Crystal & Space group & System & Theory & Remark & Result & experimental value \\
\hline
titanium zinc nitride Ti3Zn2N & P4132 & - & r2SCAN & - & largest atom-resolved magnetic moment 0.46 μ_B; magnetisation μ0M 0.33 T; abs((N_↑ − N_↓)/(N_↑ + N_↓)) at EF 45 %; energy by which FM order is favored over the best competing order 9 meV per magnetic atom & - \\
magnesium phosphide MgP2 & Pna21 & - & HSE06 & - & calculated Eg 2.05 eV & - \\
D024 ZrPt3 & - & - & r2SCAN & - & net magnetic moment μ 0.00 μB per atom & - \\
FeCo2Sn3 & Pmma & - & r2SCAN & - & density 8.37 g/cm^3; energy above the convex hull of competing phases 141 meV atom⁻¹; energy of cohesion 3.92 eV/atom; DOS at EF 0.53 per eV per atom & - \\
lithium gallium selenide LiGaSe2 & Pna21 & - & r2SCAN & - & reaction energy for release of solid selenium 1.39 eV per Se atom; first-step mass loss due to Se release 50.5 % & - \\
NaGdCu2F8 & I422 & - & r²SCAN+U & - & calculated minimum direct band gap 3.86 eV & - \\
intermetallic Ti8Nb2Os & C2/m & - & r2SCAN & the magnetic order is undecided & largest atom-resolved magnetic moment 0.32 μ_B; magnetisation μ0M 0.00 T; abs((N_↑ − N_↓)/(N_↑ + N_↓)) at EF 0.00 %; energy by which FM order is favored over the best competing order -1 meV per magnetic atom & - \\
Mg2InSbN4 & Pmn21 & (120) surface & r2SCAN & - & surface formation energy 1.41 J/m² & - \\
magnesium gallium fluoride MgGaF5 & C2/c & - & HSE06 & - & calculated Eg 8.13 eV & - \\
neodymium sulfide Nd2S3 & Pnma & - & HSE06+D3 & 4f moments left out & net magnetic moment μ 0.00 μB per atom & - \\
barium molybdenum oxide BaMo3O10 & P21/c & - & GW (G₀W₀@HSE06) & - & calculated Eg 4.59 eV & - \\
RuSi4P4 & P1 & - & HSE06 & - & calculated Eg 2.24 eV & optical gap = 1.9 eV (at an unstated temperature, by diffuse reflectance) \\
barium cadmium oxide BaCd2O3 & Pmmn & - & HSE06 & - & enthalpy of formation -1.56 eV/atom & - \\
zinc oxide ZnO & - & - & AFQMC on cohesion (against r²SCAN) & - & AFQMC correction to E_coh 0.01 eV/atom & - \\
shandite-type Co3Sn2S2 & - & - & r2SCAN & - & modulus of elasticity in shear 63 GPa; Young's modulus of elasticity 158 GPa & - \\
intermetallic Rb3Hg4Bi2 & C2/m & (201) facet & r²SCAN+rVV10 & perhaps lowered by a distortion & surface formation energy 0.36 J/m² & - \\
Li4ScF7 & F-43m & (110) surface & r2SCAN & - & ionization energy 8.80 eV & - \\
Cd2Si2AsP3 & C2 & (30-1) facet & r2SCAN & - & ionization energy 5.43 eV & - \\
CoGeAs & P21/c & - & r2SCAN & - & enthalpy of formation -0.11 eV/atom & - \\
NaLi8NSe3 & Pm-3m & - & r2SCAN & - & density 2.81 g/cm^3; energy above the convex hull of competing phases 16 meV atom⁻¹; energy of cohesion 3.10 eV/atom & - \\
NdCrTeO6 & P-31c & - & derived from the RPA on the spins' coupling (on r²SCAN+U's orbitals) & too small to rank the orders & RPA stabilisation of the most favourable antiparallel state with respect to the ferromagnet 4 meV per magnetic atom & - \\
NaH5P2O6 & Cc & - & r2SCAN & - & bulk elastic modulus 31 GPa & - \\
BeGeN2 & Pna21 & - & r2SCAN & - & modulus of elasticity in shear 157 GPa; Young's modulus of elasticity 377 GPa & - \\
S2Br2 & Aea2 & - & r²SCAN+D4 & - & bulk elastic modulus 9 GPa & - \\